Computed values

| compound | space group | system | functional | result | lab value |
|---|---|---|---|---|---|
| W2OsB | P212121 | ISPIN = 1 | r²SCAN | average volume per atom 12.8 Å^3/atom | - |
| thortveitite-type manganese(II) pyrophosphate | - | - | r²SCAN+U+rVV10 | ΔE_f -2.44 eV/atom | - |
| Mg2ZrI6 | P21/m | - | r²SCAN+rVV10 | ΔE_f -1.14 eV/atom | - |
| Mn2TiO4 (manganese orthotitanate) | I-42d | - | r²SCAN+U | net spin moment 0.00 Bohr magnetons per atom | Mn2TiO4 (spinel, Fd-3m): saturation moment per atom = 0.0643 μB |
| KMgSb | P4/nmm | - | r²SCAN | net spin moment 0.00 Bohr magnetons per atom | - |
| VF2 | P42/mnm | - | r²SCAN+U | calculated density 3.94 g/cm^3; formation energy with respect to competing phases -119 meV/atom | density = 3960 kg/m³, or 3.96 g/cm³ (tetragonal) |
| Na2SiAs2 | Ibam | - | r²SCAN | average volume per atom 23.9 Å^3/atom | - |
| ZrICl | R3m | - | r²SCAN | average volume per atom 27.3 Å^3/atom | - |
| Li10Fe9O19 | P-1 | - | r²SCAN+U | average volume per atom 9.0 Å^3/atom | - |
| CoBe4Al | F-43m | - | r²SCAN | G-modulus 176 GPa; Young's modulus 386 GPa | - |
| YbOs2Si | Cmcm | - | r²SCAN | maximum local moment m_max 0.28 μB; μ_0M 0.00 T; modulus of the electron spin polarization P(E_F) 0.0 %; energy of the lowest non-ferromagnetic order relative to the ferromagnetic state -1 meV per magnetic atom | - |
| Tb2MgS4 | Pbam | - | r²SCAN | ΔE_f -2.16 eV/atom | - |
| BaAl2Te4 | I422 | - | r²SCAN | average volume per atom 36.1 Å^3/atom | BaAl2Te4 (P4/nbm): volume = 34.77 Å³/atom (diffraction) |
| TaV3P4 | P-3m1 | - | r²SCAN | calculated density 6.81 g/cm^3; atomization energy per atom 5.33 eV/atom; N(E_F) 0.556 per eV per atom | - |
| AgBi2O2I3 | P4/nmm | - | r²SCAN+rVV10 | net spin moment 0.00 Bohr magnetons per atom | - |
| Ni2PdF6 | P-31m | - | r²SCAN+rVV10 | G-modulus 36 GPa; Young's modulus 97 GPa | - |
| SrInGaO4 | Pnma | compare: mixture | LDA | calculated LDA band gap 2.40 eV | - |
| LiAlF4 (lithium tetrafluoroaluminate) | C2221 | - | r²SCAN | calculated direct band gap 8.57 eV | - |
| Ni6H | R-3 | - | r²SCAN | calculated E_g 0.00 eV | - |
| ordered LuI1.5Cl1.5 | R32 | - | r²SCAN+rVV10 | calculated density 3.82 g/cm^3; formation energy with respect to competing phases 51 meV/atom; atomization energy per atom 4.21 eV/atom | - |
| ScTaC2 | P63/mmc | - | r²SCAN | net spin moment 0.00 Bohr magnetons per atom | - |
| Li4EuNbN4 | P2/m | - | r²SCAN | G-modulus 93.6 GPa; Young's modulus 220 GPa | - |
| TlGd3O6 | C2/m | - | r²SCAN | formation energy with respect to competing phases 7 meV/atom | - |
| MgTi2O2(PO4)2 | P21/c | - | r²SCAN | ΔE_f -2.93 eV/atom | - |
| NaAuTe4 | P2/c | - | r²SCAN+rVV10 | calculated density 6.31 g/cm^3; formation energy with respect to competing phases 48 meV/atom; atomization energy per atom 2.78 eV/atom | - |
| Ta2WCTe2 | P3m1 | - | r²SCAN+rVV10 | net spin moment 0.00 Bohr magnetons per atom | - |
| Ta6Fe2Ni | I4/mcm | - | r²SCAN | calculated E_g 0.00 eV | - |
| t-tellurium | - | - | PBE | average volume per atom 35.1 Å^3/atom | volume = 34.00 Å³/atom (diffraction) |
| CaYAlO4 | I4mm | - | HSE06 | calculated E_g 5.20 eV | - |
| Na2PtO2F2 | Pbam | - | r²SCAN | net spin moment 0.00 Bohr magnetons per atom | - |
| BaCu2ThTe4 | Cm | - | HSEsol | net spin moment 0.00 Bohr magnetons per atom | - |
| LiMnNiGe | F-43m | - | r²SCAN | net spin moment 1.04 Bohr magnetons per atom | - |